monoclinic Ti$_7$NiSi$_8$ (No. 6) | DFT (LDA) | density of states within about 0.4 eV of the Fermi energy 0.581 states/eV per atom
Co2RuO4 (Imma), +2% uniaxial strain along [010] | DFT-r2SCAN | density of states within about 0.4 eV of the Fermi energy 0.273 states/eV per atom | spin polarization near E$_F$ 41.40 % | highest spin magnetic moment among all atomic sites 2.346 μB
tetragonal Fe$_2$PtMn$_9$ (No. 123) | DFT (LDA) (remark: doubtful) | density of states within about 0.4 eV of the Fermi energy 1.440 states/eV per atom
L10 CoPt, ferromagnetically ordered | DFT-PBEsol | density of states within about 0.4 eV of the Fermi energy 1.173 states/eV per atom | spin polarization near E$_F$ -55.04 % | highest spin magnetic moment among all atomic sites 1.842 μB [lab value: CoPt (P4/mmm): ordered moment = 1.7 μB (for Co, on a powder)]
hexagonal CrTi$_6$C$_4$Al (No. 187), +1% isotropic strain within the (0001) plane | DFT-PBEsol | density of states within about 0.4 eV of the Fermi energy 0.455 states/eV per atom | spin polarization near E$_F$ 4.17 % | highest spin magnetic moment among all atomic sites 2.594 μB
orthorhombic HfTi$_3$Se$_5$O$_3$ (No. 25), under 6 GPa | DFT-r2SCAN | density of states within about 0.4 eV of the Fermi energy 0.194 states/eV per atom
perovskite SrVO$_3$, ferromagnetically ordered | DFT-PBEsol | density of states within about 0.4 eV of the Fermi energy 0.336 states/eV per atom | spin polarization near E$_F$ 10.21 %
orthorhombic SnCoO$_2$ (No. 47) | MS2 (remark: doubtful) | density of states within about 0.4 eV of the Fermi energy 0.468 states/eV per atom
orthorhombic Ti$_2$CoAuP$_2$ (No. 31), constrained to the Mn$_2$CoAuP$_2$ lattice | DFT-PBE | density of states within about 0.4 eV of the Fermi energy 0.785 states/eV per atom
trigonal Sn$_2$Ta$_2$TiSe$_{10}$ (No. 156) | RPBE | density of states within about 0.4 eV of the Fermi energy 0.327 states/eV per atom
trigonal Zr$_{10}$AlIn$_6$Sn (No. 162), constrained to the Zr$_{10}$AlPb$_6$Sn lattice | vdW-DF-cx | density of states within about 0.4 eV of the Fermi energy 1.004 states/eV per atom
hexagonal Ti$_5$Si$_3$ | DFT-PBEsol | density of states within about 0.4 eV of the Fermi energy 0.688 states/eV per atom